First-principles data

CuNi2AuN (space group P4/mmm, no. 123) by r2SCAN -> volume 11 Å³ per atom
Cs3F2I (space group P-3m1) by SevenNet-0+D3(BJ) (machine-learned potential) -> volume 35 Å³ per atom
TaAu2 (space group P63/mmc) by r2SCAN -> volume 18 Å³ per atom
Al2B3N4Sb (space group Imm2, no. 44) by PET-OMAD-S (machine-learned potential) -> volume 11 Å³ per atom
Pd5Pt (space group Cmmm, no. 65) by r2SCAN+rVV10 -> volume 15 Å³ per atom
zinc-blende BeSe, biaxial ε∥ = -1.6%, (110) plane by PBEsol -> volume 16 Å³ per atom
CdPb3SSeTe2 (space group Cm, no. 8) by LDA -> volume 29 Å³ per atom
TaNO (space group I41md, no. 109) by r2SCAN -> volume 13 Å³ per atom; vs experiment: TaNO (P21/c): volume 10.66 Å³/atom (diffraction)
KTlI2 (space group R3m, no. 160), under uniaxial strain of +4.5% in the [11-20] direction by r2SCAN+SOC -> volume 45 Å³ per atom
In5N4P (space group R3m), at 10 GPa by r2SCAN+SOC -> volume 16 Å³ per atom
NaInTiF6 (space group P312, no. 149) by PBEsol -> volume 17 Å³ per atom
ZrO2 (space group P42/nmc), -1% biaxial strain in the (100) plane by r2SCAN -> volume 11 Å³ per atom; vs experiment: unstrained ZrO2 (P42/nmc): volume 11.16 Å³/atom (diffraction)
Mg3ZnTi2O8 (space group R-3m) by rigid-ion Morse (force field) -> volume 11 Å³ per atom
Na2TlBiI4Br2 (space group P1) by r2SCAN -> volume 40 Å³ per atom
AuIn (space group P63/mmc, no. 194) by vdW-DF2 (remark: doubtful: it relaxed to a cell whose proportions differ from the given one's by over 8%) -> volume 27 Å³ per atom
ScCuSnS3 (space group Cmc21, no. 36) by r2SCAN+rVV10 -> volume 20 Å³ per atom
Mg3CdTe4 (space group P-43m), at 4 GPa by PET-OMat-S (machine-learned potential) -> volume 32 Å³ per atom
ordered In0.5Al0.25Ga0.25Se (space group I-42m, no. 121) by LDA -> volume 24 Å³ per atom
ScCuOS (space group P4/nmm, no. 129) by PET-OMat-S (machine-learned potential) -> volume 14 Å³ per atom
MnInCd (space group Pmmm, no. 47) by PBEsol -> volume 21 Å³ per atom
Fe3Ti2Si (space group P-3m1, no. 164) by PBEsol -> volume 12 Å³ per atom
V4Mo (space group R-3m), at 12 GPa by r2SCAN+SOC -> volume 13 Å³ per atom
HfS3 (space group P21/m, no. 11) by r2SCAN+D3(BJ) -> volume 20 Å³ per atom
ZrSiO4 (space group P4/nbm, no. 125) by PBEsol -> volume 10 Å³ per atom; vs experiment: ZrSiO4 (I41/amd): volume 10.90 Å³/atom (diffraction)
LaYMn2Fe2P4 (space group C222, no. 21) by r2SCAN -> volume 15 Å³ per atom
ordered Sn0.125Ge0.75Si0.125 (space group I-4, no. 82), biaxial ε∥ = +1%, (001) plane by HSE06 -> volume 24 Å³ per atom
MoGeO2 (space group C2/m, no. 12) by HSE06 -> volume 12 Å³ per atom
SiGe9 (space group I-4m2), +1.6% uniaxial strain along [110] by GFN1-xTB (tight binding) -> volume 24 Å³ per atom
Cd2Sn2As2BiSb (space group C2, no. 5), under uniaxial strain of +2.4% in the [100] direction by HSE06 -> volume 32 Å³ per atom
ordered ZrS1.25Se0.75 (space group Cm, no. 8) by rVV10 -> volume 24 Å³ per atom
CsCl-type RuAl, biaxial ε∥ = -0.5%, (110) plane by PET-MAD-S 1.6 (machine-learned potential) -> volume 13 Å³ per atom; vs experiment: unstrained RuAl (Pm-3m): volume 13.39 Å³/atom (diffraction)
TaVGe2Si2 (space group C2/m, no. 12) by MACE-MPA-0 (machine-learned potential) -> volume 15 Å³ per atom